Calculations on ScY2AlN4 (Cmmm) (on the lattice of ScIn2AlN4) with DFT-LDA (remark: without LO-TO splitting) yield a highest zone-center phonon of 782 cm⁻¹.
Calculations on WP (I41md) with DFT (PBEsol) (remark: without LO-TO splitting) yield a highest zone-center phonon of 449 cm⁻¹.
With DFT (PBEsol), we obtain for hexagonal LiO (P63/mmc) (remark: without LO-TO splitting) a highest zone-center phonon of 827 cm⁻¹. In the lab, it shows a highest zone-centre phonon of 790 cm⁻¹ (powder, Raman).
With DFT (PBE), we obtain for NaCl-type KBr (under 1.5 GPa pressure) (remark: without LO-TO splitting) a highest zone-center phonon of 124 cm⁻¹. Measurements on KBr (Fm-3m) find a highest zone-centre phonon of 115 cm⁻¹ (film, far-infrared transmission).
Calculations on rhombohedral perovskite LaAlO$_{3}$ with DFT (PBEsol) (remark: without LO-TO splitting) yield a highest zone-center phonon of 755 cm⁻¹.
With DFT (PBEsol), we obtain for tetragonal WIr$_{2}$Ag (#123) (remark: without LO-TO splitting) a highest zone-center phonon of 190 cm⁻¹.
With DFT (PBE), we obtain for ZrTe (P-6m2) (remark: without LO-TO splitting) a highest zone-center phonon of 202 cm⁻¹.
With DFT (PBEsol), we obtain for L10 NiCu (#123) (remark: without LO-TO splitting) a highest zone-center phonon of 294 cm⁻¹.
With SevenNet-0 (machine-learned potential), we obtain for rhombohedral ZrNbSi$_{2}$ (#166) (remark: doubtful: it relaxed to a cell whose proportions differ from the given one's by over 8%; without LO-TO splitting) a highest zone-center phonon of 368 cm⁻¹.
With DFT (PBEsol), we obtain for hexagonal WC (#187) (under 7.5 GPa pressure) (remark: without LO-TO splitting) a highest zone-center phonon of 638 cm⁻¹.
Calculations on B1 LiCl with DFT (PBEsol) (remark: without LO-TO splitting) yield a highest zone-center phonon of 209 cm⁻¹. Measurements on LiCl (Fm-3m) find a highest zone-centre phonon of 201 cm⁻¹ (film, far-infrared transmission).
With DFT (PBEsol), we obtain for rhombohedral KNbO3 (R3m) (+1% uniaxial strain along [0001]) (remark: without LO-TO splitting) a highest zone-center phonon of 576 cm⁻¹. Experiment gives unstrained KNbO3 (R3m) a highest zone-centre phonon of 600 cm⁻¹ (A1(TO) frequency).
Calculations on rhombohedral MoGeC$_{2}$ (#160) with DFT (PBEsol) (remark: without LO-TO splitting) yield a highest zone-center phonon of 661 cm⁻¹.
Calculations on RuIrAgMo (P3m1) with PET-MAD-S 1.6 (machine-learned potential) (remark: without LO-TO splitting) yield a highest zone-center phonon of 222 cm⁻¹.
With DFT (PBEsol), we obtain for L10 PdZn (P4/mmm) (remark: without LO-TO splitting) a highest zone-center phonon of 215 cm⁻¹.
Calculations on B2 CoAl (Pm-3m) (at 9 GPa) with PET-OMAD-S (machine-learned potential) (remark: without LO-TO splitting) yield a highest zone-center phonon of 365 cm⁻¹.
With DFT (PBEsol), we obtain for tetragonal Al$_{3}$P$_{2}$Sb (#119) (remark: without LO-TO splitting) a highest zone-center phonon of 410 cm⁻¹.
With DFT (PBEsol), we obtain for hexagonal LaCu$_{2}$ (#191) (under 5 GPa pressure) (remark: without LO-TO splitting) a highest zone-center phonon of 207 cm⁻¹.
With PET-OMAD-S (machine-learned potential), we obtain for trigonal CaPb$_{2}$Bi$_{2}$ (#164) (remark: without LO-TO splitting) a highest zone-center phonon of 110 cm⁻¹.
With DFT (PBEsol), we obtain for cubic SrF$_{2}$ (#225) (remark: without LO-TO splitting) a highest zone-center phonon of 283 cm⁻¹. When it is measured, the highest zone-centre phonon is 383 cm⁻¹ (fluorite, 300 K).
Calculations on tetragonal NbCo$_{2}$Al (#123) (lattice fixed to that of NbRu$_{2}$Al) with DFT (PBEsol) (remark: without LO-TO splitting) yield a highest zone-center phonon of 295 cm⁻¹.
Calculations on tetragonal ZrO$_{2}$ (#137) (under 5 GPa pressure) with DFT (PBEsol) (remark: without LO-TO splitting) yield a highest zone-center phonon of 664 cm⁻¹. In experiments on ZrO2 (tetragonal, P42/nmc) at ambient pressure, the highest zone-centre phonon is 648 cm⁻¹ (powder, Raman spectroscopy).
With EAM (force field), we obtain for rhombohedral TiCuAl$_{2}$ (#160) (remark: without LO-TO splitting) a highest zone-center phonon of 292 cm⁻¹.
Calculations on half-Heusler LuNiSb (F-43m) with DFT (PBEsol) (remark: without LO-TO splitting) yield a highest zone-center phonon of 196 cm⁻¹.